Simulation summary

La_Na in NaCu2 (Fd-3m, #227) (site fraction 1/8) was studied in DFT (LDA), where its DOS near EF (about ±0.4 eV) equals 0.345 states/eV per atom. columbium (Im-3m, #229) was studied in DFT (r2SCAN), where its DOS near EF (about ±0.4 eV) equals 1.338 states/eV per atom, its orientationally averaged unscreened plasma frequency equals 9.166 eV and its ρ0λ averaged over transport directions equals 4.003 10⁻¹⁶ Ω m². Measurements on Nb (Im-3m) find a plasma energy of 7.21 eV (from infrared Drude fit, optical) and a product of resistivity and mean free path of 3.7 10⁻¹⁶ Ω m² (the empirical constant of Goodman and Kuhn). A neutral Sc-on-Sn antisite (next to 6 Ag and 3 Sc) in ScAgSn (P31m) (27-atom cell) was studied in DFT (PBEsol), where its DOS near EF (about ±0.4 eV) equals 0.559 states/eV per atom. Within DFT (PBE), W_Zr (14-fold site) in ZrTi2O (Cmmm, #65) (dopant: W, 12.5%) is found to have a DOS near EF (about ±0.4 eV) of 0.797 states/eV per atom. V_Ga^{0} in CaGa2Sb2 (R-3m, #166) (35-site supercell) was studied in DFT (r2SCAN), where its DOS near EF (about ±0.4 eV) equals 0.196 states/eV per atom. V_Na^{0} in NaLiPt4 (F-43m, #216) (24-site supercell) was studied in DFT (PBE) (remark: doubtful), where its DOS near EF (about ±0.4 eV) equals 0.491 states/eV per atom. Within DFT (LDA), YNi4B (P6/mmm, #191) is found to have a DOS near EF (about ±0.4 eV) of 0.549 states/eV per atom. Ta_Mo in HfMoSe3Te (P3m1, #156) (site fraction 1/4) was studied in vdW-DF, where its DOS near EF (about ±0.4 eV) equals 0.512 states/eV per atom.